First-principles data

crystal  space group  case  functional  remark  result  expt.
VNi<sub>3</sub>Se<sub>4</sub>  P-42m  -  HSE06  -  volume 18.9 Å³/atom  -
Cs<sub>2</sub>HfF<sub>4</sub>I<sub>2</sub>  I4/mmm  -  r2SCAN  -  shear modulus (Hill average) 3.91 GPa; Young's modulus (Hill average) 10.55 GPa; Poisson's ratio (Hill average) 0.348  -
ZnBeSeTe  P3m1  -  r2SCAN  -  energy of formation -0.62 eV/atom  -
HfSe<sub>3</sub>  Cmcm  (010)-plane biaxial strain: +1%  HSE03  -  calculated smallest direct gap 1.085 eV  -
FeCoPd<sub>6</sub>  P4/mmm  at a pressure of 10 GPa  PBEsol+DMFT  -  largest lasting moment of a d shell in the paramagnet 2.961 μB; largest instantaneous moment of a d shell 3.083 μB  -
Ag<sub>2</sub>Al<sub>5</sub>  C2/m  -  PBEsol  -  bulk modulus 95 GPa  -
La6IrO12  R-3  -  PBEsol  doubtful: two programs disagree under PBEsol  median energy of the optical transitions 6.052 eV  -
NdSBr  P4/nmm  -  SevenNet-0 (machine-learned potential)  -  lowest optical phonon at the zone centre (negative if imaginary) 28.32 cm⁻¹  -
Ba<sub>3</sub>FeTa<sub>2</sub>O<sub>9</sub>  P-3m1  (0001)-plane biaxial strain: -3%  HSE06  -  net moment 0.27 μB/atom  -
Co<sub>5</sub>Al  P-62m  (0001)-plane biaxial strain: -2%  LDA  -  volume 10.1 Å³/atom  -
Sc<sub>2</sub>In<sub>2</sub>GaN<sub>5</sub>  R-3m  -  optB88-vdW  doubtful  hole mass (harmonic mean over directions) 0.653 m_e  -
FeCu<sub>2</sub>Au  R-3m  -  PET-OMat-S (machine-learned potential)  -  energy of formation 0.15 eV/atom  -
SiO<sub>2</sub>  P6<sub>2</sub>22  under uniaxial strain of -0.8% in the [0001] direction  r2SCAN  -  mean electron mass 0.52 m_e  SiO2 (amorphous): electron mass 0.5 m_e (film, tunnelling effective mass, thermally grown thin oxide, Fowler-Nordheim tunnelling)
Hf<sub>5</sub>Tl<sub>2</sub>N<sub>3</sub>  R-3m  -  PET-OMat-S (machine-learned potential)  -  bulk modulus 151 GPa  -
Al<sub>4</sub>Se<sub>3</sub>S<sub>2</sub>  C2/m  -  TM  -  density of states within about 0.2 eV of the Fermi level 0.220 states/eV per atom  -
Pb<sub>3</sub>HgTe<sub>4</sub>  P-1  C2/m ordering  PBEsol  -  lattice constant a 4.494 Å; lattice constant b 7.681 Å; lattice constant c 7.805 Å; density 8.692 g/cm³; mean distance to the nearest neighbour 3.114 Å  -
Ba2TiGeO6  P4/mmm  on the lattice of Ba2ZrGeO6  evGW0@PBEsol  -  calculated band gap 3.36 eV  -
GaAl<sub>2</sub>B<sub>2</sub>As<sub>5</sub>  R3m  -  PET-OMat-S (machine-learned potential)  -  energy of formation -0.05 eV/atom  -
chalcopyrite-type CuPN<sub>2</sub>  -  -  r²SCAN+D3(BJ)  -  median energy of the optical transitions 8.467 eV  -
CO<sub>2</sub>-III  -  -  HSE06+D3  -  volume 15.2 Å³/atom  CO2 (Pa-3): volume 14.82 Å³/atom (150 K, diffraction)
VReSe<sub>2</sub>Te<sub>2</sub>  P-6m2  -  rev-vdW-DF2  -  energy of formation -0.19 eV/atom  -
C12H8N2Se4  P-1  -  r²SCAN+D3(BJ)  -  bulk modulus 16 GPa  -
HgPbZn<sub>2</sub>S<sub>3</sub>Se  Cm  -  PBEsol  -  hole mass (harmonic mean over directions) 0.454 m_e  -
MgGaBSe<sub>2</sub>STe  P1  -  PBEsol  doubtful  mean electron mass 0.23 m_e  -
Sn<sub>2</sub>PbBi<sub>2</sub>  I4/mmm  -  optB86b-vdW  -  density of states within about 0.2 eV of the Fermi level 0.518 states/eV per atom  -
Cu<sub>3</sub>Al<sub>2</sub>InSe<sub>6</sub>  C2  -  r²SCAN+D3(BJ)-ATM  -  volume 22.2 Å³/atom  -
Ag<sub>4</sub>Au<sub>4</sub>Al  Cm  +2% (001) biaxial strain, out-of-plane dimension fixed  EAM (force field)  -  energy relative to the unstrained cell 10.26 meV/atom; mean in-plane stress, positive in tension 4.546 GPa  -
Sr<sub>2</sub>RuAlSe<sub>6</sub>  Fm-3m  -  MACE-MPA-0 (machine-learned potential)  -  volume 25.0 Å³/atom  -
Cu<sub>2</sub>CdSiS<sub>3</sub>Se  Cm  -  PBEsol  -  hole mass (harmonic mean over directions) 0.410 m_e; shear modulus (Hill average) 28.84 GPa; Young's modulus (Hill average) 77.34 GPa; Poisson's ratio (Hill average) 0.341; longitudinal speed of sound in a polycrystal 5.038 km/s  -
Na2SnF6  P-31m  -  MS-B86bl  -  energy of formation -2.57 eV/atom  -
Fe<sub>4</sub>Pt  I4/m  two-up, one-down spin sequence  PBEsol+SOC  -  net moment 0.44 μB/atom  -
Na<sub>4</sub>UO<sub>5</sub>  I4/m  under uniaxial strain of +2.25% in the [001] direction  r2SCAN  -  energy relative to the unstrained cell 2.917 meV/atom; uniaxial stress, positive in tension 3.159 GPa  -